ordered Sn0.5Ge0.5S0.5Te0.5 (R3m) | LDA+SOC (remark: doubtful: the gap is so narrow that the bands may be crossed or inverted) | theoretical minimum direct band gap 0.104 eV
Al2Ti (Cmmm) | GGA-PBE | largest Ti–ligand distance in the first coordination shell 3.015 Å
alpha-rhombohedral B | GGA-PBEsol | volume per atom 7 Å³ per atom [experimental value: volume = 7.32 Å³/atom (diffraction)]
Li4Au2GePb (R3m) | PET-OMAD-S (machine-learned potential) | volume per atom 16 Å³ per atom
ordered Hf0.5Zr0.5O2 (I41/a) | LDA | theoretical minimum direct band gap 4.186 eV
6H-GeC, started as P63mc (form 1) | r²SCAN | theoretical minimum direct band gap 3.588 eV
NbZrN2 (P4/mmm) | r²SCAN (remark: doubtful) | average Fermi velocity 8.182 10⁵ m/s
YLuO3 (P3m1) | GGA-PBEsol | C13 106.1 GPa | C33 192.2 GPa | C44 91.64 GPa | Poisson's ratio (Voigt–Reuss–Hill average) 0.357 | longitudinal sound velocity vl (polycrystalline) 5.274 km/s | vt (polycrystal) 2.486 km/s
HfTeO4 (Cmmm) | GGA-PBE | volume per atom 14 Å³ per atom
AlFeBi2O6 (R3) | MACE-MPA-0+D3(BJ) (machine-learned potential) (remark: without LO-TO splitting) | top zone-centre optical mode 609 cm^-1
AgNi (R-3m), at 1.5 GPa | GGA-PBE | volume per atom 14 Å³ per atom
CoK2F5 (C2/m) | r²SCAN | net magnetization 0.0 μB/atom